Computed values

At the PBEsol level, C40 TaSi2 (P6422) (-0.75% biaxial strain in the (11-20) plane) shows a strain normal to the (11-20) plane of 0.345 %.
According to revPBE, Cd5SeTe4 (R3m) (-0.8% biaxial strain in the (0001) plane) has a calculated smallest direct gap of 0.520 eV. When unstrained Cd5SeTe4 (alloy, F-43m) is measured, the band gap is 1.43 eV (photoluminescence).
According to GLLB-SC, orthorhombic GeSi2O6 (C222) (remark: doubtful) has a hole mass (harmonic mean over directions) of 4.068 m_e.
At the PET-OMat-S (machine-learned potential) level, Ga5Sb3Bi2 (R3m) shows a shear modulus (Hill average) of 23.87 GPa, a Young's modulus (Hill average) of 59.27 GPa, an elastic constant C11 of 74.08 GPa, an elastic constant C12 of 22.60 GPa, an elastic constant C13 of 17.61 GPa and an elastic constant C33 of 80.02 GPa.
According to vdW-DF, cubic Na3LiBr4 (P-43m) has a shear modulus (Hill average) of 3.89 GPa, a Young's modulus (Hill average) of 10.75 GPa, an elastic constant C11 of 17.59 GPa, an elastic constant C12 of 13.89 GPa and an elastic constant C44 of 6.36 GPa.
At the rev-vdW-DF2 level, TiSiS2 (Pmm2) shows a volume of 17.5 Å³ per atom.
At the LDA level, fluorite ThO2 shows a mean electron mass of 1.58 electron masses.
At the revTPSS level, orthorhombic ZrVSiGe (Pmm2) shows a density of states within about 0.2 eV of the Fermi level of 0.514 states/eV per atom.
At the r²SCAN level, orthorhombic ZrTaMo2Si4 (Pmm2) shows a density of 7.570 g/cm³, a mean distance to the nearest neighbour of 2.540 Å, a lattice constant a of 3.544 Å, a lattice constant b of 7.219 Å, a lattice constant c of 4.943 Å and a mean distance from the Ta site to its 4 nearest neighbours of 2.596 Å.
At the PBE+U level, PbCo3Mn4O12 (R-3) shows an energy of formation of -1.61 eV per atom.
At the r²SCAN level, monoclinic La2ScAlO6 (C2/m) (+1.5% equibiaxial strain in (100)) shows a lattice constant a of 9.572 Å, a lattice constant b of 5.611 Å, a lattice constant c of 5.662 Å, a density of 6.014 g/cm³, a mean distance to the nearest neighbour of 2.037 Å and a shortest distance from La to its first shell of neighbours of 2.407 Å.
According to LDA, rhombohedral InGa3Sb4 (R3m) has a calculated band gap of 0.00 eV. As measured, Ga0.75In0.25Sb (alloy, F-43m) has a band gap of 0.5 eV (polycrystal, 300 K, electrical and optical).